Calculated properties

| compound | symmetry | case | method | remark | result | observed |
|---|---|---|---|---|---|---|
| (100) BaPb surface | #63 | 5.3 Å film | PET-OMat-S (machine-learned potential) | - | surface energy γ 0.44 J/m^2 | - |
| (100) Ga<sub>3</sub>As<sub>2</sub>Sb surface | #119 | 4.2 Å film | PBE | - | valence band maximum below the vacuum level 4.90 eV | - |
| L12 Ni<sub>3</sub>Pd | #221 | - | PBE | - | total magnetic moment per atom 0.61 Bohr magnetons per atom | Ni0.75Pd0.25 (alloy, Fm-3m): saturation moment per atom 0.59 μB |
| (100) CeAgSb<sub>2</sub> surface | #129 | 8.7 Å film | PBEsol | - | E<sub>vac</sub> − E<sub>F</sub> 4.02 eV | - |
| zincblende zinc sulfide | #216 | neutral Cu<sub>i</sub> defect, 32-atom cell, Zn-rich | MACE-MPA-0 (machine-learned potential) | - | energy of formation 1.36 eV | - |
| CoNiGeSi | P21 | (100) surface, 13.5 Å film | PW91 | doubtful: it includes the strain energy of another functional's geometry | surface energy γ 0.69 J/m^2 | - |
| NaCl-type chromium monotelluride | - | - | r2SCAN+rVV10 | - | D(E) averaged from about 0.2 eV below to about 0.2 eV above E<sub>F</sub> 0.372 states/eV per atom; average Fermi velocity 7.781 10⁵ m/s; degree of spin polarisation around E<sub>F</sub> 100 %; largest atomic spin magnetic moment 3.949 μ_B | CrTe (NiAs type, P63/mmc): ordered moment 2.45 μB (for Cr) |
| (100) LiP<sub>5</sub> surface | #33 | 10.5 Å film | PBE | - | valence band maximum below the vacuum level 4.57 eV | - |
| bismuth bromide | #12 | freestanding sheet, 1 layer | PBE+D4 | doubtful: it includes the strain energy of another functional's geometry | E<sub>f</sub> -0.92 eV per atom | - |
| TlGaSSe | #187 | Fe<sub>Ga</sub> defect, 1 in 8 | LDA | doubtful: the moment doesn't fit the electron count, so bands are partly filled on this k-mesh | calculated E<sub>gap</sub> (HOMO-LUMO) 0.000 eV | - |
| AlBN2 | P3m1 | (11-20) surface, 5.7 Å film | r2SCAN+rVV10 | - | valence band maximum below the vacuum level 5.31 eV | - |
| ordered Ge<sub>0.5</sub>Si<sub>0.5</sub>O<sub>2</sub> | #20 | N<sub>O</sub> defect (site 2 of 2), 1 in 16 | SCAN | - | calculated largest spacing between adjacent energy levels near the Fermi level 2.288 eV; calculated E<sub>gap</sub> (HOMO-LUMO) 1.975 eV | - |
| GeCrTe<sub>3</sub> | #148 | freestanding sheet, 1 layer | r2SCAN | - | valence band maximum below the vacuum level 5.02 eV | - |
| (010) Pt<sub>3</sub>Se<sub>2</sub>Te<sub>4</sub> surface | #8 | 7.9 Å film | r2SCAN+SOC | doubtful: it includes the strain energy of another functional's geometry | surface energy γ 0.80 J/m^2 | - |
| PbSnPCl | #160 | Se<sub>P</sub> defect, 1 in 7 | PBEsol | - | unit cell dimension a 4.144 Å; unit-cell edge length c 21.38 Å; average distance from the dopant site to its 6 nearest neighbors 2.990 Å; change in average atomic volume 1.361 % | - |
| NaLaOSe | #160 | Cl<sub>Se</sub> defect, 1 in 13 | r2SCAN | doubtful: it includes the strain energy of another functional's geometry | substitution energy 0.46 eV | - |
| TlIn | #166 | Cd<sub>Tl</sub> defect, 1 in 16 | LAK | doubtful | D(E) averaged from about 0.4 eV below to about 0.4 eV above E<sub>F</sub> 0.638 states/eV per atom | - |
| MoW<sub>3</sub>Ge<sub>4</sub>Si<sub>4</sub> | #107 | - | PET-OMat-S (machine-learned potential) | - | E<sub>f</sub> -0.14 eV per atom | - |
| (100) ordered Hf<sub>0.5</sub>Ti<sub>0.5</sub>N surface | #129 | 9.4 Å film | SCAN | - | D(E) averaged from about 0.2 eV below to about 0.2 eV above E<sub>F</sub> 0.356 states/eV per atom | - |
| NaLiTaNbO<sub>6</sub> | #5 | - | HSEsol | - | calculated band gap 5.35 eV | - |
| Sc<sub>4</sub>SSe<sub>3</sub>Te<sub>2</sub> | - | As<sub>Te</sub> defect in a sheet, 1 in 4 | r2SCAN | doubtful | net spin magnetization integrated over the cell 0.256 μ_B; largest atomic spin magnetic moment 0.033 μ_B | - |
| (10-10) 4H-silicon carbide surface | - | 10.7 Å film, hydrogen-capped | HSE06@PBE | - | calculated band gap 3.57 eV | bulk SiC (4H, P63mc): band gap 3.27 eV (298 K) |
| Bi5SbSeTe8 | - | neutral Se-on-Te antisite (site 2 of 8) in a sheet, 30-atom cell, from the pure elements | PET-MAD-S 1.6 (machine-learned potential) | - | energy of formation -0.11 eV | - |
| (100) lanthanum tantalate surface | #119 | 6.0 Å film | r2SCAN | - | valence band maximum below the vacuum level 5.44 eV | - |
| ZrInC<sub>2</sub> | #10 | - | PBEsol | - | average volume per atom 13.1 Å3/atom | - |
| iron monoboride | - | film, in (001) orientation,, about 7 Å thick, with Ga for the outermost B | PBE | - | D(E) averaged from about 0.2 eV below to about 0.2 eV above E<sub>F</sub> 0.693 states/eV per atom; degree of spin polarisation around E<sub>F</sub> -30.03 %; largest atomic spin magnetic moment 1.785 μ_B | - |
| B33 ZrNi | Cmcm | (001) surface, 6.0 Å film | PBE | - | surface energy γ 1.89 J/m^2 | - |
| zinc-blende CdS | F-43m | - | PBEsol | - | unit cell dimension a 5.834 Å; ρ 4.832 g/cm³; avg. NN distance r<sub>NN</sub> 2.526 Å; mean separation ⟨d⟩ between sulfur and its 4 closest neighbors 2.526 Å | a = 5.832 Å (X-ray diffraction), density 4.82 g/cm³ (cubic) |
| (0001) rh-indium oxide surface | - | 7.4 Å film | r2SCAN+rVV10 | doubtful: it includes the strain energy of another functional's geometry | surface energy γ 1.47 J/m^2 | - |
| HfZr<sub>2</sub>CN<sub>2</sub> | #71 | - | r2SCAN | - | D(E) averaged from about 0.2 eV below to about 0.2 eV above E<sub>F</sub> 0.256 states/eV per atom | - |
| ZrNb<sub>2</sub>CN<sub>2</sub> | #12 | Hf<sub>Zr</sub> defect, 1 in 5 | PET-OMat-S (machine-learned potential) | - | substitution energy -0.09 eV | - |
| (110) rocksalt yttrium nitride surface | #225 | 6.9 Å film | PBEsol | - | avg. NN distance r<sub>NN</sub> 2.219 Å; separation of the film's two opposite outermost atomic planes 4.944 Å; minimum atomic pair distance r<sub>min</sub> 2.212 Å | - |